Calculated properties

CdZn3TeSe3 (space group Pm, No. 6) by PBEsol → Voigt–Reuss–Hill shear modulus 23.36 GPa, aggregate Young's modulus Y (VRH) 61.65 GPa, ω_max(Γ) of the simulation cell 215.8 cm-1, CdZn3Se4–CdZn3Te4 mixing energy (Pmm2 endmembers as reference) 14.21 meV per atom, Voigt-Reuss-Hill Poisson ratio ν_VRH 0.320, longitudinal acoustic velocity (polycrystalline average) 3.973 km s⁻¹
Y2C (space group Cmcm, No. 63) by r2SCAN → crystallographic density Dx 4.454 g/cm3, mean NN distance 2.438 angstrom, lattice parameter a 3.571 angstrom, b-axis lattice constant 15.50 angstrom, c-axis length 5.113 angstrom, shortest Y–X distance (X any atom) 2.410 angstrom
pseudocubic Si3P4 (space group P-43m, No. 215), +1.5% biaxial strain in the (110) plane by HSE06 → computed direct band gap 1.079 eV
HfSe2BrCl (space group P1) by LDA → formation energy -1.41 eV/atom
IrSbP (space group P21/c, No. 14), +3% biaxial strain in the (001) plane, other dimensions held by r2SCAN (remark: doubtful) → low-frequency dielectric constant 27.2
AgLaCu (space group P4/nmm, No. 129), on the lattice of MgLaCu by optB88-vdW → computed bandgap 0.00 eV
Y3CdAl3Ge2 (space group P-62m, No. 189) by HSE03 → density of states within about 0.2 eV of the Fermi energy 0.300 states/eV per atom
diamond cubic Si (space group Fd-3m) by PET-MAD-S 1.6 (machine-learned potential) → atomic volume 20.2 Å3/atom; vs measured: volume = 20.02 Å³/atom (298 K, diffraction)
RbYF4 (space group P4/mmm, No. 123) by r2SCAN (remark: without LO-TO splitting) → highest Γ-point phonon frequency 417 cm-1
LaBiAl2O6 (space group Imm2, No. 44) by HSE06 → atomic volume 10.9 Å3/atom
InAl3P2As2 (space group R3m, No. 160), +2% biaxial strain in the (0001) plane by GFN1-xTB (tight binding) → atomic volume 23.3 Å3/atom
PbSi3O8 (space group P2/m, No. 10) by r²SCANh → computed direct band gap 2.615 eV